When CuMoO3F2 in P21/m, #11 is calculated with DFT (r2SCAN) (remark: without LO-TO splitting), the highest-frequency Γ mode without LO–TO splitting is 978 cm^-1.

We ran r2SCAN+U on Zn2MnV3O8 in C2/m, #12 (remark: has imaginary modes; without LO-TO splitting) and found that its highest-frequency Γ mode without LO–TO splitting is 673 cm^-1.

We ran DFT (r2SCAN) on Sr2SnN2 in Cmce, #64 (remark: without LO-TO splitting) and found that its highest-frequency Γ mode without LO–TO splitting is 574 cm^-1.

When V3S4 (trivanadium tetrasulfide) in C2/m, #12 is calculated with DFT (r2SCAN) (remark: without LO-TO splitting), the highest-frequency Γ mode without LO–TO splitting is 386 cm^-1.

We ran r2SCAN+rVV10 on BaMgTe2 in Pnma (remark: without LO-TO splitting) and found that its highest-frequency Γ mode without LO–TO splitting is 282 cm^-1.

We ran DFT (r2SCAN) on CaMgSn in P4/nmm (remark: without LO-TO splitting) and found that its highest-frequency Γ mode without LO–TO splitting is 264 cm^-1.

When LaScO3 (lanthanum scandium oxide) in R-3c, #167 is calculated with DFT (r2SCAN) (remark: has imaginary modes; without LO-TO splitting), the highest-frequency Γ mode without LO–TO splitting is 696 cm^-1.

We ran DFT (r2SCAN) on PtCu3 in Pm-3m, #221 (remark: without LO-TO splitting) and found that its highest-frequency Γ mode without LO–TO splitting is 233 cm^-1.

When Ca3CoScO6 in R-3c, #167 is calculated with r2SCAN+U (remark: without LO-TO splitting), the highest-frequency Γ mode without LO–TO splitting is 646 cm^-1.

When catamarcaite Cu6GeWS8 is calculated with DFT (r2SCAN) (remark: without LO-TO splitting), the highest-frequency Γ mode without LO–TO splitting is 441 cm^-1.

When Sr3In2As4 in Pnnm, #58 is calculated with r2SCAN+rVV10 (remark: without LO-TO splitting), the highest-frequency Γ mode without LO–TO splitting is 221 cm^-1.

When ZnWO4 (zinc tungsten oxide) in P21/c, #14 is calculated with DFT (r2SCAN) (remark: has imaginary modes; without LO-TO splitting), the highest-frequency Γ mode without LO–TO splitting is 922 cm^-1. When ZnWO4 (wolframite, monoclinic, P2/c) is measured, the highest zone-centre phonon is 908 cm⁻¹ (powder, 300 K, Raman scattering).